Ba2V2O7 [P-1] was studied in r2SCAN meta-GGA, where its bulk modulus equals 62 GPa.
cubic perovskite CaCl<sub>3</sub>Cs [Pm-3m, cubic] was studied in r²SCAN+rVV10, where its electrons per atom (filled shells, Cs 5p) equals 6.0, its band centre from the valence band top (filled shells, Cs 5p) equals -5.86 eV, its electrons per atom (filled shells, Cl 3p) equals 5.8 and its band centre from the valence band top (filled shells, Cl 3p) equals -0.97 eV.
Within r2SCAN meta-GGA, Ta3InC [Cmcm] is found to have an energy of formation of -0.31 eV per atom.
Within HSE06 hybrid DFT, NaLi2ScBr6 [C2] is found to have a calculated band gap of 4.60 eV.
BiNaO<sub>6</sub>Sr<sub>3</sub> [R-3c, rhombohedral] was studied in r2SCAN meta-GGA, where its electrons per atom (filled shells, Bi 6s) equals 1.0, its band centre from the valence band top (filled shells, Bi 6s) equals -8.03 eV, its electrons per atom (filled shells, Bi 6p) equals 1.1, its band centre from the valence band top (filled shells, Bi 6p) equals -3.28 eV, its electrons per atom (filled shells, O 2p) equals 5.2 and its band centre from the valence band top (filled shells, O 2p) equals -1.20 eV.
Within r2SCAN meta-GGA, Na2CuSi4O10 [P-1] is found to have a mean electron mass of 18.00 electron masses.
Within r2SCAN meta-GGA, RbPu4O12 [C2/m] is found to have a net moment of 0.53 μB per atom.
Within r2SCAN meta-GGA, BaGe<sub>2</sub> [P4<sub>3</sub>32, cubic] is found to have a quadrupole coupling size (Ge) of 55.6 MHz and a highest NQR line (Ge) of 9.27 MHz.
Cu<sub>5</sub>Sc<sub>4</sub>Y [P4/mmm, tetragonal] was studied in r2SCAN meta-GGA, where its interband ε2 (0.5 eV) equals 77, its interband ε2 (0.75 eV) equals 47, its interband ε2 (1 eV) equals 16, its interband ε2 (1.25 eV) equals 8.1, its interband ε2 (1.5 eV) equals 6.6 and its interband ε2 (2 eV) equals 7.5.
Within r2SCAN meta-GGA, O<sub>12</sub>Rb<sub>4</sub>SnU<sub>3</sub> [Im-3m, cubic] is found to have an energy above hull of 79 meV/atom, a cohesive energy of 5.62 eV/atom, a density of 6.81 g/cm³ and a formation energy with spin-orbit coupling of -2.817 eV/atom.
Within r2SCAN meta-GGA, LiBaH3 [Pm-3m] is found to have a shear modulus of 41.1 GPa, a Young's modulus of 91.3 GPa, a Poisson ratio of 0.11, a density of 3.82 g/cm³, a hydrostatic bulk modulus of 39.1 GPa and a universal anisotropy index of 0.02. As measured, LiBaH3 (Pm-3m) has a density of 3.756 g/cm³ (perovskite, X-ray powder diffraction).
Ba<sub>2</sub>P<sub>3</sub>Pd<sub>6</sub> [P-62m, hexagonal] was studied in r2SCAN meta-GGA, where its plasma frequency equals 2.38 eV, its rms Fermi velocity equals 4.18 ×10⁵ m/s, its resistivity times mean free path equals 38.0 ×10⁻¹⁶ Ω m², its lowest plasma frequency equals 2.23 eV, its highest plasma frequency equals 2.64 eV and its resistivity times mean free path along best axis equals 27.2 ×10⁻¹⁶ Ω m².
Within r²SCAN+rVV10, LaAu3(CN)6·3H2O [P63/mcm] is found to have an electrons per atom (filled shells, C 2p) of 2.5, a band centre from the valence band top (filled shells, C 2p) of -4.47 eV, an electrons per atom (filled shells, O 2p) of 4.9, a band centre from the valence band top (filled shells, O 2p) of -5.38 eV, an electrons per atom (filled shells, N 2p) of 3.6 and a band centre from the valence band top (filled shells, N 2p) of -4.00 eV.
Within r²SCAN+rVV10, InSb3S6 [Cmc21] is found to have an electron mass within layers of 0.50 m_e, an electron density of states mass of 1.5 m_e, an effective density of conduction states at 300 K of 4.4e+19 per cm³, a distance to the next conduction band of 0.21 eV, a hole mass of 3.3 m_e and a hole mass within layers of 2.9 m_e.
Within r2SCAN meta-GGA, dhcp Cu is found to have a unscreened plasma energy of free electrons of 8.90 eV, a plasmonic quality −ε1/ε2 at 633 nm of 0.97, a sunlight absorbed by an opaque piece of 22 %, a daylight through a 10 nm film of 32 %, a width of hyperbolic range of 0.00 eV and a mean interband ε2 from 800 to 2500 nm of 3.8. When Cu (Fm-3m) is measured, the plasma energy is 9.3 eV (bulk, Drude parameter).
Within r2SCAN meta-GGA, B<sub>6</sub>La<sub>3</sub>Ru<sub>8</sub> [Fmmm, orthorhombic] (remark: metallic, and in good metals electrons carry most of the heat) is found to have a bulk over shear modulus of 2.69, a longitudinal sound speed of 5.75 km/s, a transverse sound speed of 2.87 km/s, a mean sound speed of 3.22 km/s, a Debye temperature of 397 K and a minimum lattice thermal conductivity of 1.1 W/(m K). In experiments on B6La3Ru8 (Fmmm), the Debye temperature is 307 K (Ca3Rh8B6-type orthorhombic, ceramic, calorimetric, heat capacity).